Calculated properties

| Compound | Space group | System | Functional | Remark | Result | experiment |
|---|---|---|---|---|---|---|
| cubic TaGe | P2₁3 | - | r2SCAN | - | lattice constant a 5.109 Å | - |
| tetragonal Ag₆GeSO₈ | I4₁/amd | Te_Ag (5-fold site), substituted fraction x = 1/12 | r2SCAN | - | lattice constant a 6.996 Å; lattice constant c 18.67 Å; mean distance from the doped site to its 2 nearest neighbours 2.218 Å; change in volume per atom 2.422 % | - |
| monoclinic Ga₅AlN₃Sb₃ | Cm | - | HSE06 | - | lattice constant a 6.528 Å; lattice constant b 11.12 Å; lattice constant c 6.052 Å; density 5.915 g/cm³; mean distance to the nearest neighbour 2.137 Å; β of the conventional cell 90.19 ° | - |
| tetragonal Ta₂Nb₂CrN₅ | I4mm | - | r2SCAN | not the ground state | lattice constant a 3.056 Å; lattice constant c 22.31 Å; density 10.68 g/cm³; mean distance to the nearest neighbour 2.134 Å; shortest distance between two atoms 2.028 Å | - |
| orthorhombic Ba₂Cu₃O₅ | Cmmm | - | r2SCAN | - | lattice constant a 3.980 Å; lattice constant b 19.45 Å; lattice constant c 3.858 Å | - |
| cubic KTaO₃ | Pm-3m | Ca_K, substituted fraction x = 1/8 | r2SCAN | - | lattice constant a 3.989 Å; mean distance from the doped site to its 12 nearest neighbours 2.754 Å; change in volume per atom -0.119 % | - |
| SrMgPd5P2 | P4/mmm | - | r2SCAN | - | lattice constant a 4.169 Å; lattice constant c 8.453 Å | - |
| tetragonal Pd₅Ag₄Zn | P4/mmm | - | r2SCAN | - | lattice constant a 2.879 Å; lattice constant c 18.84 Å; density 10.94 g/cm³; mean distance to the nearest neighbour 2.745 Å; shortest distance between two atoms 2.585 Å | - |
| orthorhombic LiLa₂O₃H | Immm | - | r2SCAN | - | lattice constant a 3.570 Å; lattice constant b 3.770 Å; lattice constant c 12.90 Å | a = 3.572, b = 3.764, c = 12.979 Å (on the paper's own axes) |
| Na2NiCrF7 | Imma | - | PBEsol | - | lattice constant a 7.140 Å; lattice constant b 10.19 Å; lattice constant c 7.394 Å; density 3.577 g/cm³; mean distance to the nearest neighbour 1.994 Å; mean distance from Ni to its 6 nearest neighbours 1.969 Å | a = 7.183, b = 10.224, c = 7.414 Å (powder, on the paper's own axes) |
| WMo2Ge6 | Fmmm | - | r2SCAN | - | lattice constant a 4.697 Å; lattice constant b 8.187 Å; lattice constant c 14.09 Å; density 9.947 g/cm³; mean distance to the nearest neighbour 2.665 Å; shortest distance between two atoms 2.651 Å | - |
| tetragonal TiMn₃Ir₂Al₂ | P-4m2 | Ta_Ti, substituted fraction x = 1/4 | PBEsol | doubtful | lattice constant a 4.178 Å; lattice constant c 5.916 Å; mean distance from the doped site to its 8 nearest neighbours 2.599 Å; change in volume per atom 0.608 % | - |
| cubic V₆AuSi | Pm-3 | - | r2SCAN | - | lattice constant a 4.768 Å | - |
| InCrS₃ | - | free-standing 2D crystal | r2SCAN | - | lattice constant a 3.743 Å; lattice constant b 6.169 Å; height between the outermost atoms 6.615 Å | - |
| 3R-LaCuO₂ | - | Na_Cu, substituted fraction x = 1/8 | r2SCAN | - | lattice constant a 3.820 Å; lattice constant c 17.20 Å; mean distance from the doped site to its 2 nearest neighbours 2.160 Å; change in volume per atom 0.152 % | - |
| NbWS3Se | P3m1 | Sb substituting for S (site 2 of 6), 1 in 24 | r²SCAN+D3(BJ) | - | lattice constant a 3.293 Å; lattice constant c 25.02 Å; mean distance from the doped site to its 3 nearest neighbours 2.738 Å; change in volume per atom 1.592 % | - |
| monoclinic SnGe₂Si₄ | C2 | Al_Si (site 2 of 8), substituted fraction x = 1/16 | r2SCAN | - | lattice constant a 5.665 Å; lattice constant b 40.13 Å; lattice constant c 4.011 Å; mean distance from the doped site to its 4 nearest neighbours 2.465 Å; change in volume per atom 0.834 % | - |
| trigonal ordered InSe₀.₇₅S₀.₂₅ | P-3m1 | - | r²SCAN+D3(BJ) | - | lattice constant a 3.985 Å; lattice constant c 33.55 Å | - |
| Ba2ZnBi2 | C2/c | Sb substituting for Zn, 1 in 6 | r2SCAN | - | lattice constant a 10.42 Å; lattice constant b 14.53 Å; lattice constant c 7.283 Å; mean distance from the doped site to its 4 nearest neighbours 3.156 Å; change in volume per atom 2.498 % | - |
| orthorhombic InGaBAs₃ | Imm2 | Cd_In, substituted fraction x = 1/5 | r2SCAN | - | lattice constant a 3.803 Å; lattice constant b 3.818 Å; lattice constant c 17.42 Å; mean distance from the doped site to its 4 nearest neighbours 2.574 Å; change in volume per atom -0.566 % | - |
| A15 Nb₃Ge | - | Sc_Ge, doped with 6.25% scandium | r2SCAN | - | lattice constant a 5.156 Å; mean distance from the doped site to its 12 nearest neighbours 2.946 Å; change in volume per atom 0.480 % | - |
| tetragonal MgCd₈ | I4/mmm | - | PBEsol | - | lattice constant a 9.279 Å; lattice constant c 4.351 Å; density 8.188 g/cm³; mean distance to the nearest neighbour 3.082 Å; mean distance from Cd to its 12 nearest neighbours 3.088 Å | - |
| CsCl-type CaPd | - | - | r2SCAN | - | lattice constant a 3.506 Å | a = 3.518 Å (cP2) |
| Ag6Cu | I4/mmm | - | r2SCAN | - | lattice constant a 2.899 Å; lattice constant c 27.39 Å | - |